Calculated properties

PET-OMAD-S (machine-learned potential) predicts that Al2Cu2Se3Te [C2] (+1.6% strain along [100], no Poisson relaxation) has a strain energy of 1.776 meV/atom and a uniaxial stress (tension positive) of 1.557 GPa. PBEsol gives CuNiCo2 [I4/mmm] a density of electronic states g(E) within roughly 0.2 eV on either side of the Fermi level of 1.156 states/eV per atom, an average electron speed at the Fermi level of 2.722 10⁵ m/s, a spin polarization near the Fermi level of -72.96 % and a largest local spin magnetic moment μ_spin of 1.714 μ_B. PBEsol+D3(BJ) predicts that B1 NaBr (uniaxially strained by +1% along [001]) (remark: without LO-TO splitting) has a highest phonon wavenumber at q = 0 (without LO–TO splitting) of 160 cm-1. As measured, NaBr (Fm-3m) has a highest zone-centre phonon of 135 cm⁻¹ (film, far-infrared transmission). PBE+D3(BJ) gives Mo4Se5Te3 [Pm] (-0.5% biaxial strain parallel to (001)) a volume per atom of 21 Å³ per atom. GW (G0W0 from PBE) gives AlSb [F-43m] a computed direct gap E_g,dir of 2.049 eV. Experimentally, it has a smallest direct gap of 2.3 eV (300 K). PET-OMat-S (machine-learned potential) predicts that Ni3Pt2Co3 [P4mm] has an elastic modulus C44 of 131.5 GPa. SCAN gives TiZrSi4 [F222] a density of electronic states g(E) within roughly 0.2 eV on either side of the Fermi level of 0.329 states/eV per atom. LDA predicts that TaWSe4 [P-6m2] has a ΔH_f of -0.7 eV per atom. PBE+U gives GdNi3Si2 [Imma] an a of 6.764 Å, a b of 9.336 Å and a lattice constant c of 5.392 Å. SevenNet-0 (machine-learned potential) predicts that RhCo [P-6m2] has an elastic modulus C44 of 50.52 GPa, a Poisson's ratio ν_H in the Hill approximation of 0.317, a v_L (polycrystal) of 4.487 km/s, a polycrystalline transverse sound velocity of 2.322 km/s and a Debye temperature (elastic) of 332.6 K. PBEsol predicts that CoPt3Ge2Si2 [Pm] has a density of electronic states g(E) within roughly 0.2 eV on either side of the Fermi level of 0.292 states/eV per atom. PBE gives Ge2ZrTiO6 [P4mm] a hole conductivity effective mass (directional harmonic mean) of 0.719 m_e and an energy difference ΔE with respect to the Pmm2 phase of -7.16 meV/atom. PBE gives BaSnP2O8 [C2/m] (+2.4% uniaxial strain along [001]) a strain energy of 2.744 meV/atom and a uniaxial stress (tension positive) of 2.393 GPa. MACE-MPA-0 (machine-learned potential) predicts that PbMgS2 [P-4m2] has a volume per atom of 29 Å³ per atom. r2SCAN gives NiFe3Li3O8 [R-3m] a largest local spin magnetic moment μ_spin of 4.102 μ_B. HSE06 predicts that SiGe [Pmma] (-1% biaxial strain parallel to (010)) (remark: doubtful: the step to a band edge, which was taken from another method's bands, may not hold here) has a computed E_gap of 0.9 eV. Experiment gives Si0.5Ge0.5 (alloy, amorphous) an optical gap of 1.45 eV (film, hydrogenated a-Si,Ge:H, about 50 at.% Ge, glow discharge, Tauc plot). PBE+D3(BJ) gives a two-dimensional crystal of SnO (+4% uniaxial strain along the shortest lattice vector, other dimensions fixed) an electron affinity χ of 2.4 eV. r2SCAN gives ZrFe6Ge6 [P6/mmm] (spins alternating (0001) planes) a total magnetic moment per atom of 0.0 μB per atom. LAK gives a two-dimensional crystal of SnGeSSe (biaxially strained in plane by +4%) (remark: doubtful) a valence band maximum below the vacuum level of 5.2 eV. r2SCAN predicts that Nb4AsP3 [C2] (+0.8% biaxial strain parallel to (001)) has a longest center-to-vertex distance in the Nb coordination polyhedron of 2.604 Å and an out-of-plane strain normal to (001) of -0.340 %. PBE+D3(BJ) predicts that hexagonal Sb2Te (+1% biaxial strain parallel to (0001)) has a computed E_gap of 0.0 eV. PBE predicts that CoNi2Ge6 [I4/mmm] (on the lattice of CoNi2Si6) has a mean nearest-neighbor separation of 2.329 Å and a d_avg (Ge site to first-shell neighbours) of 2.516 Å. GFN1-xTB (tight binding) gives SiGe5 [I-4m2] a volume per atom of 24 Å³ per atom. PBEsol predicts that Cu5Ca [P6/mmm] has a density of electronic states g(E) within roughly 0.2 eV on either side of the Fermi level of 0.429 states/eV per atom and a melting temperature of 1265 K. Experiment gives Cu5Ca (P6/mmm) a melting point of 1223 K. PBE gives NbCo3Li2O8 [R-3m] a volume per atom of 10 Å³ per atom. rVV10 gives Ge4STeSe2 [Pm] (-0.5% biaxial strain parallel to (001)) (remark: doubtful: the k-points may have missed a band edge, or a crossing of bands) an effective mass of electrons of 0.28 m_e. EAM (force field) predicts that AlCu2Ti [P4mm] (remark: doubtful: it relaxed to a cell whose proportions differ from the given one's by over 8%) has a minimum optical phonon frequency ω_min at the Γ point (imaginary modes negative) of 151.4 cm-1. PBE gives SnGeO4 [Cmmm] (uniaxially strained by +0.75% along [010]) a strain energy of 0.572 meV/atom and a uniaxial stress (tension positive) of 2.616 GPa. GW (G0W0 from PBE) predicts that GeSi3 [P-4m2] has a computed direct gap E_g,dir of 1.149 eV. MACE-MPA-0 (machine-learned potential) gives SnTiBa2O6 [P4/mmm] (+2% biaxial strain parallel to (110)) a volume per atom of 14 Å³ per atom. vdW-DF-cx predicts that CrSe2 [P-3m1] (+3% biaxial strain in the (0001) plane, other dimensions held) has a density of electronic states g(E) within roughly 0.2 eV on either side of the Fermi level of 0.609 states/eV per atom, an average electron speed at the Fermi level of 3.722 10⁵ m/s, a spin polarization near the Fermi level of 64.29 % and a largest local spin magnetic moment μ_spin of 2.565 μ_B. PBEsol predicts that CoSn2 [I4/mcm] has a density of electronic states g(E) within roughly 0.2 eV on either side of the Fermi level of 0.499 states/eV per atom, an unscreened plasma energy averaged over polarisation directions of 4.527 eV, a Drude plasma energy ħω_p along the c axis of 3.705 eV, a bulk resistivity × MFP, directional mean of 13.85 10⁻¹⁶ Ω m², an in-plane ρ_0 × λ (⊥ c) of 12.03 10⁻¹⁶ Ω m² and a ρλ figure of merit for c-axis transport of 19.82 10⁻¹⁶ Ω m².